DFT results

Experiment gives unstrained GaN (P63mc) a volume of 11.52 Å³/atom (diffraction). Within BEEF-vdW, beta-GaN (+1% biaxial strain in the (110) plane) is found to have a volume per atom of 12.1 Å3/atom.

AsBiSb2Y4 (#65) (-3.6% biaxial strain in the (001) plane) was studied in r2SCAN+SOC, where its volume per atom equals 27.5 Å3/atom.

Al7As5Sb2 (#160) was studied in PET-OMat-S (machine-learned potential), where its volume per atom equals 25.4 Å3/atom.

AlC2Hf (#123) was studied in BEEF-vdW, where its volume per atom equals 11.5 Å3/atom.